First-principles data

Compound & Space group & System & measured & Theory & Remark & Result \\
\hline
CaPb2S3 & P-3m1 & on the lattice of CaSn2S3 & - & PBEsol & - & shear modulus (Hill average) 36.50 GPa; Young's modulus (Hill average) 93.92 GPa; elastic constant C11 117.3 GPa; elastic constant C12 40.53 GPa; elastic constant C13 59.81 GPa \\
Hg2ZnS3 & P-3m1 & - & - & PBEsol & - & formation energy -0.23 eV/atom \\
Sr$_{4}$Sc$_{2}$C & I4$_{1}$/amd & at 1.5 GPa & - & r²SCAN & - & computed band gap 0.00 eV \\
In$_{3}$AlN$_{2}$As$_{2}$ & Pm & - & - & TASK & - & density of states within about 0.2 eV of the Fermi level 0.022 states/eV per atom \\
Sn$_{4}$Pb$_{2}$STe$_{5}$ & P3m1 & +3% uniaxial strain along [11-20], other dimensions held & - & MACE-MPA-0 (machine-learned potential) & - & energy relative to the unstrained cell 3.683 meV/atom; uniaxial stress, positive in tension 1.443 GPa \\
InGaWO$_{6}$ & P-31c & - & - & HSE06 & doubtful: it includes the strain energy of another functional's geometry & formation energy -1.91 eV/atom \\
Ti$_{2}$Pd$_{2}$GaSb & Pmn2$_{1}$ & - & - & r²SCAN & - & volume 18.6 Å³/atom \\
Sc$_{3}$CoGa & P6$_{3}$/mmc & - & - & r²SCAN & - & volume 19.6 Å³/atom \\
ZrCo$_{2}$Al & Pm-3m & - & - & EAM (force field) & - & highest zone-centre vibration of the computed cell 292.3 cm⁻¹; energy relative to the Fm-3m order -25.60 meV/atom \\
tetragonal tungsten(VI) oxide & P4/ncc & +3.6% uniaxial strain along [100], other dimensions held & unstrained WO3 (P21/c): smallest direct gap = 3.5 eV (direct optical gap, photoelectrochemical) & HSE06 & - & computed smallest direct gap 1.577 eV \\
krypton & P6$_{3}$/mmc & - & Kr (Fm-3m): band gap = 11.59 eV & SCAN+rVV10 & - & computed smallest direct gap 7.968 eV \\
Hf$_{2}$Sn & P6$_{3}$/mmc & - & - & HSE06 & - & formation energy -0.32 eV/atom \\
RuRh$_{2}$Al$_{3}$ & P4/mmm & - & - & optPBE-vdW & - & formation energy -0.96 eV/atom \\
Ga$_{4}$AlAsSb$_{4}$ & Imm2 & - & - & r²SCAN & - & lattice constant a 4.282 Å; lattice constant b 4.284 Å; lattice constant c 30.24 Å; density 5.196 g/cm³; mean distance to the nearest neighbour 2.609 Å \\
HfMn$_{2}$Cu$_{3}$ & P4/mmm & - & - & MACE-MPA-0 (machine-learned potential) & - & volume 14.6 Å³/atom \\
BaReF$_{6}$ & R-3m & - & - & PBEsol+SOC & - & largest spin moment on one atom 2.362 μB; largest orbital moment on one atom, in size 0.120 μB \\